Calculations on Se-site As (AsSe) in ordered MoSSe₀.₅Te₀.₅ (space group P3m1, No. 156) (1/4 substitution) with PBE+D3(BJ) yield a lattice constant a of 3.244 Å, a lattice constant c of 12.58 Å, a mean distance from the doped site to its 3 nearest neighbours of 2.538 Å and a change in volume per atom of -1.081 %.
When bulk KBiS2 (alloy, Fm-3m) is measured, the band gap is 1.23 eV (diffuse reflectance). With PBE0@PBE, we obtain for an alpha-NaFeO2-type potassium bismuth disulfide(112̄0) slab (film 12.3 angstroms in thickness) a calculated smallest direct gap of 3.275 eV.
Calculations on a nanosheet of ordered NbTe₁.₅S₀.₅ with r2SCAN meta-GGA yield a density of states within about 0.4 eV of the Fermi level of 0.616 states/eV per atom.
With DFT (PBEsol), we obtain for a neutral Ta self-interstitial (Taᵢ) in Li₂BaTa₂O₇ (space group I4/mmm, No. 139) (24-atom cell, chemical potentials of the pure elements) a formation energy of 2.33 eV.
Measurements on Ni2Si (Pnma) find a formation enthalpy of -132 kJ/mol (anti-PbCl2 type, low-temperature form, 298 K). With PET-OMat-S (machine-learned potential), we obtain for Ni₂Si (dinickel silicide) (space group Pnma, No. 62) a formation energy of -0.55 eV/atom.
Calculations on O-site Cl (ClO) (4-fold site) in Na₂Zn₂O₃ (space group P4₃2₁2, No. 96) (1/12 substitution) with DFT (PBEsol) yield a substitution energy of 1.96 eV.
With DFT (PBEsol), we obtain for an ordered Sc₀.₈Al₀.₂N(110) slab (space group I4/m, No. 87) (film 9.8 angstroms in thickness) an ionization energy of 3.58 eV.
Calculations on PbSi₂N₄ (space group Pm, No. 6) with GFN1-xTB (tight binding) (remark: doubtful) yield a hole mass (harmonic mean over directions) of 2.895 m_e.
With r2SCAN meta-GGA, we obtain for the (101) surface of BaMn2P2 (space group I4/mmm) (3.6 Å film) a calculated band gap of 0.00 eV.
With r2SCAN meta-GGA, we obtain for an ordered Zr₀.₅Ti₀.₅N(110) slab (space group P4/mmm, No. 123) (film 8.9 angstroms in thickness) (remark: doubtful: it includes the strain energy of another functional's geometry) a surface energy of 1.47 J/m2.
Experiment gives W2CoB2 (Immm) a volume of 10.26 Å³/atom (diffraction). Calculations on W2CoB2 (space group Immm) with PET-OMat-S (machine-learned potential) yield a volume of 10.3 Å³/atom.
Calculations on a SnPb₂S₃(110) slab (space group I4/mmm, No. 139) (film 6.0 angstroms in thickness) with DFT (PBE) yield an ionization energy of 4.36 eV.